Computed values

intermetallic AuCuSnBi (#10) by MACE-MPA-0 (machine-learned potential) => softest optical mode frequency at q = 0 (negative if unstable) 29.78 cm-1
BiScO3 (P4mm), at 5 GPa by HSEsol => computed VBM–CBM gap 2.19 eV
barium calcium zirconium oxide (BaCaZr₂O₆) (#121) by PBEsol => softest optical mode frequency at q = 0 (negative if unstable) -117.5 cm-1, mean clamped-ion dielectric constant 4.850, directionally averaged long-wavelength refractive index 2.202, linear birefringence (e-ray index minus o-ray index) 0.034
In2Ga2PAs3 (Pm) by PET-OMat-S (machine-learned potential) (remark: without LO-TO splitting) => ω_max(Γ) 320 cm-1
In₂NAs (#31) by PBE (remark: without LO-TO splitting) => ω_max(Γ) 454 cm-1
MgGeN₂ (#156), -1% isotropic strain within the (0001) plane by PBE => atomic volume 12.1 Å³ per atom
zincblende SnGe, under 6 GPa pressure by PET-OMat-S (machine-learned potential) => atomic volume 27.1 Å³ per atom
SrBiO₂I (#63) by PBEsol => lattice constant a 5.850 Å, unit-cell edge length b 13.40 Å, length of lattice vector c 5.737 Å, volumetric mass density 6.728 g/cm^3, average nearest-neighbor distance ⟨dNN⟩ 2.528 Å, distance from strontium to the closest atom in its first coordination shell 2.466 Å [measured: a = 5.872, b = 13.534, c = 5.736 Å (diffraction, on the paper's own axes)]